At the LDA level, Br4CdSn (space group C2/m, monoclinic) shows a cell volume per atom of 29.4 Å3/atom.

In experiments on Bi (R-3m) at ambient pressure, the volume is 35.38 Å³/atom (diffraction). According to PBE+SOC, simple cubic bismuth (at p = 1 GPa) has a cell volume per atom of 35.2 Å3/atom.

In experiments on CdInGaS4 (P3m1), the volume is 24.13 Å³/atom (diffraction). At the PBEsol+D3(BJ) level, CdInGaS4 (space group P222) shows a cell volume per atom of 22.6 Å3/atom.

At the PBE level, ZrNb2 (space group I4/mmm) shows a cell volume per atom of 19.9 Å3/atom.

According to PET-MAD-S 1.6 (machine-learned potential), AgBr2K (space group P-3m1, trigonal) has a cell volume per atom of 29.3 Å3/atom.

At the PET-OMAD-S (machine-learned potential) level, GaIn2SeTe2 (space group P3m1, trigonal) (biaxially strained by -1.5% in the (0001) plane) shows a cell volume per atom of 25.7 Å3/atom.

According to MACE-MPA-0 (machine-learned potential), HfMoSe4 (space group Cmmm, orthorhombic) has a cell volume per atom of 24.2 Å3/atom.

According to PET-MAD-S 1.6 (machine-learned potential), AlHf2O8V (space group I-4, tetragonal) has a cell volume per atom of 10.2 Å3/atom.